trigonal Ta2C (P-3m1), Pt diffusing by the vacancy mechanism, Ta-site substitutional–vacancy pair, vacancy also on the Ta site / PBEsol on r2SCAN geometries (remark: the same calculation in r2SCAN missed its lab check) / activation energy for diffusion with a frozen-in vacancy concentration: 1.79 eV
a-Hf2Si2O5N2, reaction Si-O + H2 → Si-H + H-O of one molecule with one Si-O bond, at one 1.61 Å bond picked for a low transition state, with the attacked Si bonded to 3 O and 1 N, and the leaving O to 1 Si and 1 Hf at an angle of 97° to the bond, at the transition state / r2SCAN+rVV10 (remark: a learned potential made the glass; other bonds change too; the attacked bond doesn't fully break; a higher saddle may lie on the way) / imaginary vibrational frequency with the remaining glass atoms frozen: 392 1/cm / Si–O distance for the scissile bond (attacked to departing atom): 1.62 Å / internuclear distance r between the target silicon and the molecule's hydrogen atom that attacks it: 2.84 Å / H–H separation between the attacking and transferring atoms of the molecule: 1.43 Å / leaving O–transferred H separation: 1.00 Å
t-ZrO2 (P42/nmc), polar-phase (011) in-plane lattice, ε_∥ = +1%, this phase in its lowest-energy epitaxial orientation / DFT (LDA) (remark: the same calculation in r2SCAN+rVV10 missed its lab check) / total energy difference with respect to the Pca2_1 ferroelectric film: 33.6 meV per formula unit
ordered Hf0.5Zr0.5O2 (Pc), (H_i–Y_Hf) defect complex, polar orthorhombic phase, Hf and Zr in alternate (001) planes, charge -1, spin 1/2, about C1 symmetry, nucleus: Zr with 7 O at 2.03 to 2.30 Å, 3.55 Å from the atom with the most spin / r2SCAN on HSE06 geometries (remark: hardly checked against measurements for such a metal; this charge is never the stable one; the orbital term is left out, and may be large; the isotropic part lacks core polarization; in a test radical the isotropic part was over 25% off the all-electron value) / anisotropic component (A∥ − A_iso)/2 of the ⁹¹Zr hyperfine tensor: -0.67 MHz
monoclinic (P21/c) Hf0.5Zr0.5O2 with Sc on 6.25% of the cation sites and W on 3.12% of the cation sites, stress-free, one quasi-random Zr15Hf14Sc2WO64 cell / DFT-PBEsol (remark: not checked against measurements) / E − E_Pca2_1: -54.9 meV per formula unit
α-Al2O3 (R-3c), (H_i–Si_Al) defect complex, overall spin moment 0 μB when the defect charge is 0, 1 μB when it is -1 / HISS / total mass-weighted distortion ΔQ (0/-1): 1.58 amu^½ Å / peak atomic displacement for the 0/-1 charge-state pair: 0.16 Å
cubic Mo3Al (Pm-3n), suspended (110)-oriented film, 0.61 nm in thickness,, atomic layers: 7, termination: Mo on Al (both surfaces), as-cut outer layer spacing: 0.87 Å / DFT-r2SCAN (remark: not checked against measurements; magnetic here, unlike the bulk, perhaps spuriously) / energy per atom relative to the bulk crystal at 0 K (excess atoms referenced to Al metal): 0.842 eV/atom / excess energy normalised by nominal surface area (T = 0 K, extra atoms referred to aluminum metal): 2.73 J/m^2
amorphous In-Zn oxide (In:Zn = 1:3), O atom (bonded to 1 In and 3 Zn; 3.54 Å from the defect) at interstitial H (charge +1; as a hydroxyl; nearest metals Zn at 2.3 Å, In at 2.5 Å, In at 2.5 Å, In at 2.7 Å and In at 2.8 Å) / LAK on r2SCAN geometries (remark: such values missed their lab check; a learned potential made the glass) / ¹⁷O quadrupolar coupling constant C_Q: -1.97 MHz
sinoite (Si2N2O), (P_Si–F_O) defect complex, charge -1, spin 1/2, about C1 symmetry, nucleus: Si with 1 O at 1.63 Å and 3 N at 1.71 to 1.75 Å, 3.09 Å from the atom with the most spin / DFT-HSE06 (remark: this charge is never the stable one; the isotropic part lacks core polarization) / weakest principal silicon-29 hyperfine coupling: -82.4 MHz / middle principal silicon-29 HFC value by magnitude: -82.8 MHz / largest-magnitude principal value of the ²⁹Si hyperfine tensor: -94.0 MHz
F in-diffusion at the Ru/Si-terminated CsCl-type RuSi(110) surface, the most weakly bound atom of an adsorbed layer of 5.5 F atoms/nm² (4 per cell), with the others left on the surface, from its most stable site on the surface to that 2.15 to 4.3 Å deep / r2SCAN+rVV10 on rescaled rev-vdW-DF2 geometries (remark: not checked against measurements; metastable, as a structure with another adatom moved lies lower; a lower route may have been missed; a lower minimum on the outer side makes the barrier from there higher; the saddle leads to a state with a displaced host atom; the saddle leads to a state with another adatom moved) / zero-point-exclusive overall barrier height: 4.99 eV
free-standing monolayer h-BN with a four-atom hole (one N and its three neighbours) whose 6 rim atoms each carry one H, plus one adsorbed Sc atom, at its adsorption site / r2SCAN+rVV10 / Bader charge of Sc: 0.16 e / Sc magnetic moment (Hirshfeld): 0.93 Bohr magnetons / total magnetization: 1 Bohr magnetons / r_min(Sc–N): 2.35 Å
an isolated pair of neutral La and Pb atoms, lowest electronic state found, head-on collision, by centre-of-mass energy / scalar-relativistic Hartree-Fock (remark: not checked against measurements; lacks spin-orbit coupling, which matters here) / turning-point distance for a collision energy of 1 eV: 2.480 Å / turning-point distance for a collision energy of 3 eV: 2.311 Å / turning-point distance for a collision energy of 10 eV: 2.001 Å / turning-point distance for a collision energy of 30 eV: 1.697 Å / turning-point distance for a collision energy of 100 eV: 1.350 Å
oxygen-deficient Y-doped rutile TiO2 (2 Ti-site Y and 1 O vacancy in 8 f.u.), coherent (110) epitaxy on IrO2, most stable of the configurations tested, Cm / DFT-PBEsol (remark: not checked against measurements; the rutile cell may be better seen as another phase, as it has trigonal-prismatic sites; the rutile cell is partly reconstructed; for one orientation of the dopants) / strain energy relative to the unstrained cell: 69.7 meV per formula unit / average biaxial stress (+ tensile, − compressive): -1.7 GPa
4H-SiC (P6_3mc), (O_i–V_Si) defect complex, quasi-cubic (k) Si site, total magnetic moment 1 μB for q = -1 and 0 μB for q = -2, metastable configuration for q = -1 / DFT-r2SCAN (remark: the same atoms are lower as another defect; such barriers missed their lab check, and real ones can be far lower) / classical electron-capture energy barrier from the crossing of the configuration-coordinate curves, initial charge -1: 0.00 eV / Marcus-theory energy barrier to electron capture, initial charge -1: 0.00 eV
otherwise H-covered Si(001)-2×1, reaction GeCl3* + H* → GeCl2* + HCl(g) (elimination from an adsorbed fragment; the group's Cl leaves with the other site's H) at the two atoms of one dimer (Si-GeCl3 and Si-H), 2.36 nm² cell / HSE06-D3(BJ)//r2SCAN+rVV10 with a ωB97M-V cluster correction (remark: not checked against measurements; the path's product lies well above the lowest) / ΔE_rxn (to separated products): 3.16 eV / ΔE_r to the adsorbed state, before desorption: 2.90 eV / energy change on desorption of the product molecule (adsorbed → gas): 0.26 eV
the reaction Hf(CH3O)(MeCp)2(CH3)* + H* → Hf(CH3O)(MeCp)2* + CH4* on Si-terminated HfSi(210) (axes b < c < a) / RPBE//rev-vdW-DF2 (remark: this method puts whole depositions too far uphill) / reaction energy E_rxn, non-interacting separate adsorbates: -0.96 eV
a-SiO2/a-InGaZnO4 stack, In atom (bonded to 3 O at 2.00 to 2.27 Å and 1 N at 2.09 Å; bonded to the added N; 0.1 Å into the amorphous SiO2 from the interface) at an O vacancy with added N (charge -1; 1.3 Å into the amorphous InGaZnO4 from the interface) in a stack / PBEsol ΔSCF on HSE06 geometries (remark: atoms' shifts narrowly missed their lab check; one small model of the interface) / E_B(In 3d, with defect) − E_B(In 3d, same atom without defect): -0.45 eV / In 3d ΔBE, initial-state part (with defect minus without, same atom): -0.29 eV / ΔE_B^final(In 3d), screening term only, vs. the same atom without the defect: -0.16 eV
bare cubic TaN(100), distorted, reaction HfCl3* → HfCl2* + Cl* (further dissociation; following HfCl4 → HfCl3* + Cl*; the grafted Hf is bonded to one N of the surface), 1.54 nm² cell / transition-state theory on rev-vdW-DF2//r2SCAN+rVV10 (remark: not checked against measurements; its electronic state is in doubt; the ideal slab's distortion is peculiar to this cell) / log10 of the rate coefficient for crossing the barrier, in s⁻¹, at 100 °C: 5.6 / log10 of the rate coefficient for crossing the barrier, in s⁻¹, at 200 °C: 7.0 / log10 of the rate coefficient for crossing the barrier, in s⁻¹, at 300 °C: 8.0 / log10 of the rate coefficient for crossing the barrier, in s⁻¹, at 400 °C: 8.7
TaI5 adsorbed on Al-terminated Al3Ta(110) precovered with 5.7 I per nm², 1.4 nm² cell / optB88-vdW//rev-vdW-DF2 (remark: the same calculation in rev-vdW-DF2 missed its lab check on clean surfaces) / binding energy to the surface (negative if bound): -0.90 eV
hexagonal Co(10-12) surface (P6_3/mmc), unreconstructed stepped surface, (10-11) terraces with closely spaced top two planes, PBEsol minimum-energy edge termination with 7-fold coordinated Co as its least coordinated atom / LDA on rescaled PBEsol geometries (remark: not checked against measurements) / vacuum work function: 4.9 eV; vs experiment: Co (hcp, P63/mmc): work function = 4.92 eV (He I UPS)
O_i near the o-Hf0.5Zr0.5O2(100)/a-SiO2 interface, 0.1 Å into the orthorhombic Hf0.5Zr0.5O2 from interface 1, bonded to 2 Hf + 1 Zr at charge +1, bonded to 1 Hf + 1 Si + 1 Zr at charge -2 / DFT-HSE06 (remark: one site in one model; the defect moves or rebonds away from this site; this method missed its lab check) / ε(+1/0) above the valence band of orthorhombic-phase Hf0.5Zr0.5O2: 1.77 eV / (+1/0) defect level below E_C of o-Hf0.5Zr0.5O2: 3.79 eV / +1/0 CTL referenced to the VBM of amorphous SiO2: 2.37 eV / CTL (+1/0) depth below the a-SiO2 CBM: 5.11 eV / ε(0/-2) above the valence band of orthorhombic-phase Hf0.5Zr0.5O2: 2.12 eV / (0/-2) defect level below E_C of o-Hf0.5Zr0.5O2: 3.45 eV
a-Al2O3/a-InGaZnO4 stack, O atom (bonded to 1 N at 1.31 Å and 1 Al at 1.80 Å with an angle of 125°; bonded to the added N; 2.8 Å into the amorphous Al2O3 from the interface) at an O vacancy with added N (charge +4; spin moment 1 μB; 1.5 Å into the amorphous Al2O3 from the interface) in a stack / HSE06 ΔSCF (remark: atoms' shifts narrowly missed their lab check; one small model of the interface; the mean of any spin-split line; includes a wider rearrangement of the stack; an unsure alignment; atoms move off their sites) / E_B(O 1s, with defect) − E_B(O 1s, same atom without defect): 2.46 eV
Cu-for-Al substitution at the coincidence-type interphase boundary between (110)-oriented RuAl and (0001)-oriented Ti, one impurity atom per 1.26 nm², near-coincidence match of 10:18 surface cells, in-plane rotation 5.3°, misfit accommodated by straining the titanium -2.2% and -4.2% / DFT-r2SCAN (remark: this method missed its lab check; an idealized interface, with no sites tried inside the Ti; a lower structure may exist; a lower, rearranged form isn't counted; the conductor would break within itself first) / Rice-Wang embrittlement energy per solute atom, signed negative for embrittlers and positive for cohesion enhancers, solute ending up on the Ti fracture surface: 1.67 eV / ΔW_sep per unit area, solute staying with the Ti slab on separation: 0.21 J/m^2
bare MgO(100), intact adsorbed hexafluorobutadiene, coverage 0.71 per nm² / r2SCAN on r2SCAN+rVV10 geometries (remark: at best metastable, as a reacted form is lower) / adsorbate-induced VL shift vs. the surface before adsorption: 0.93 eV